Calculated properties

Crystal, Symmetry, Case, observed, Theory, Remark, Result
VPd₅Te, "P4/mmm, #123", -, -, TM, doubtful: it includes the strain energy of another functional's geometry, E_form -0.2 eV per atom
MgPbHg2Te4, I-42m, -, -, PET-MAD-S 1.6+D3(BJ) (machine-learned potential), without LO-TO splitting, highest Γ-point phonon frequency 249 cm^-1
delafossite AgInO₂, "R-3m, #166", "[11-20], [0001] shear strain component = +2.4%", -, BLYP+D3, doubtful, directionally averaged hole effective mass (harmonic mean) 1.260 m_e
Sn₃Zr₂SSe₉, "P3m1, #156", "uniaxial [11-20] strain of +3%, laterally clamped", -, HSE06+D3, -, avg. NN distance rNN 2.667 Å; shortest Zr nearest-neighbour distance 2.681 Å; d_max from Zr to its first coordination shell 2.707 Å
Cr₂SnC, "R3m, #160", -, -, PBEsol+SOC, -, DOS within ~0.2 eV of EF 1.101 states/eV per atom; highest spin moment of any atom 1.460 μB; largest absolute orbital contribution to an atom's magnetic moment 0.006 μB
Al₄P₂AsSb, "P3m1, #156", -, -, DFT-PBEsol, -, stiffness matrix element C13 37.37 GPa; stiffness matrix element C33 147.7 GPa; stiffness matrix element C44 29.10 GPa; ν_VRH 0.281; estimated Vickers hardness (empirical correlation) 5.570 GPa; longitudinal wave velocity of the polycrystalline aggregate 6.064 km/s
Pt2Se3, R-3m, -, -, r²SCAN+rVV10, -, DOS within ~0.2 eV of EF 0.241 states/eV per atom
CdSnBi₂, "Fm-3m, #225", -, -, MS-PBEl, -, E_form 0.1 eV per atom
Zn3SeTe2, C222, +1.5% biaxial strain in the (001) plane, -, DFT-HSE06, -, CBM effective mass 0.09 m_e
FeCu₂, "Fmmm, #69", (001)-plane biaxial strain: +1.5%, -, DFT-r2SCAN, not the ground state, magnetic moment 0.0 μB per atom
Nb₃Au₂, "I4/mmm, #139", -, -, PET-MAD-S 1.6 (machine-learned potential), -, stiffness matrix element C44 45.92 GPa; ν_VRH 0.365; longitudinal wave velocity of the polycrystalline aggregate 4.043 km/s; polycrystalline transverse sound velocity 1.865 km/s; elastic-constant Debye temperature TD 239.6 K
chalcopyrite CuGaS₂, "I-42d, #122", -, volume = 18.72 Å³/atom (diffraction), DFT-PBEsol, -, mean atomic volume 18 Å³/atom
Nb₂W₃Mo₄, "P-3m1, #164", -, -, DFT-r2SCAN, -, cell parameter a 4.492 Å; c 8.322 Å; D_calc 12.80 g cm⁻³; avg. NN distance rNN 2.735 Å
PuIr₃B₂, "P6/mmm, #191", (0001)-plane biaxial strain: +1.6%, -, HSE12s, -, calculated electronic band gap 0.0 eV
ScWN₃, "R3c, #161", -, -, PET-OMat-S (machine-learned potential), -, mean atomic volume 12 Å³/atom
GeO, "Cmce, #64", -, -, r²SCAN+rVV10, -, CBM effective mass 0.39 m_e
AgSb2PSe2, I-4m2, -, -, sX-LDA, -, calculated electronic band gap 0.0 eV
AgAl3, P63/mmc, on the lattice of RuAl3, -, DFT-HSE06, -, calculated electronic band gap 0.0 eV
Co₂NiAgAl₄, "Pmm2, #25", -, -, HISS, doubtful, mean atomic volume 13 Å³/atom
Ti5W, P6/mmm, -, -, MS0, -, DOS within ~0.2 eV of EF 0.994 states/eV per atom
elpasolite Cs₂NaYBr₆, "Fm-3m, #225", (001)-plane biaxial strain: +0.8%, -, rSCAN, -, CBM effective mass 1.36 m_e
Ca₂VO₄, "Pbam, #55", ferromagnetic (010) planes stacked antiferromagnetically, -, r²SCAN+rVV10, doubtful: it includes the strain energy of another functional's geometry, energy relative to the ferromagnetically initialized configuration -0.05 meV per V atom
DyAgCu₄, "F-43m, #216", keeping the UAgCu₄ lattice, -, HISS, "doubtful: the run may have ended in a false, metastable or unconverged electronic or spin state", DOS within ~0.2 eV of EF 0.516 states/eV per atom; degree of spin polarisation around EF -2.44 %; highest spin moment of any atom 4.363 μB
Ca₂Ag₂Bi₂Se₃S₃, "Pm, #6", -, -, MACE-MPA-0 (machine-learned potential), -, mean atomic volume 26 Å³/atom
Mg2PSb3, Cmc21, -, -, GAM, -, elastic-constant Debye temperature TD 204.3 K
Cs₂AgInCl₆ double perovskite, -, -, -, GW (G₀W₀@HSE06), -, calculated minimum direct energy gap 3.123 eV
C₁₂H₁₂F₁₂, "P-1, #2", -, -, rVV10, -, CBM effective mass 2.46 m_e
PbSb2O6-type NiSb₂O₆, -, -, "NiSb2O6 (P42/mnm): ordered moment = 1.6 μB (for Ni, 1.5 K, neutron powder diffraction)", optB88-vdW, -, highest spin moment of any atom 1.626 μB
Ge2STe, I-42d, -, -, DFT-HSE06, -, calculated electronic band gap 0.0 eV
monoclinic CBr₄, -, at 4 GPa, CBr4 (C2/c) at ambient pressure: volume = 31.88 Å³/atom (diffraction), r²SCAN+D3(BJ), -, mean atomic volume 24 Å³/atom
Hf₂V₂SiGe, "I4mm, #107", -, -, DFT-PBEsol, -, E_form -0.7 eV per atom
NbW₇, "P4/mmm, #123", -, -, DFT (LDA), -, DOS within ~0.2 eV of EF 0.385 states/eV per atom